Simulation summary

Crystal; Symmetry; Case; Method; Remark; Result; lab value
ordered In1.5Al0.5O3; R3; neutral Al antisite on the In site (Al_In) (site 2 of 3), periodic cell with 40 atoms; DFT-PBE; -; "theoretical widest gap near the Fermi level 1.558 eV; theoretical gap between filled and empty levels 1.558 eV"; -
MnV2O6; C2/m; neutral O interstitial, 27-atom cell; DFT (LDA); -; "theoretical widest gap near the Fermi level 0.537 eV; theoretical gap between filled and empty levels 0.537 eV"; undoped MnV2O6 (C2/m): band gap = 1.31 eV (powder, diffuse reflectance)
chalcopyrite AgAlTe2; -; -; DFT-HSE06; -; "theoretical widest gap near the Fermi level 1.977 eV; theoretical gap between filled and empty levels 1.977 eV"; band gap = 2.27 eV (chalcopyrite, 300 K)
ordered SbAsSe1.5Te1.5; Cm; -; PBE+D3(BJ); -; "theoretical widest gap near the Fermi level 0.243 eV; theoretical gap between filled and empty levels 0.243 eV"; -
TiSn2S3Se3; P3m1; neutral S antisite on the Sn site (S_Sn) (site 1 of 2), periodic cell with 36 atoms; DFT-PBEsol; -; "theoretical widest gap near the Fermi level 0.211 eV; theoretical gap between filled and empty levels 0.211 eV"; -
beta-Ge3N4; P63/m; neutral N vacancy (site 2 of 2), 28-atom cell; DFT-HSE06; -; "theoretical widest gap near the Fermi level 2.174 eV; theoretical gap between filled and empty levels 0.000 eV"; -
ordered BiI0.75Br0.25; Cm; Si at the Bi position (Si_Bi) (site 3 of 4), 1/12 substitution; B3LYP; doubtful; theoretical widest gap near the Fermi level 1.167 eV; -
zinc-blende ScN; -; -; HSE03; -; "theoretical widest gap near the Fermi level 3.402 eV; theoretical gap between filled and empty levels 3.402 eV"; ScN (Fm-3m): band gap = 0.9 eV